Within r2SCAN, β-TaNO (space group P21/c) (remark: without LO-TO splitting) is found to have a highest Γ-point phonon frequency of 845 cm-1. In experiments on it, the highest zone-centre phonon is 835 cm⁻¹ (powder, Raman at ambient conditions).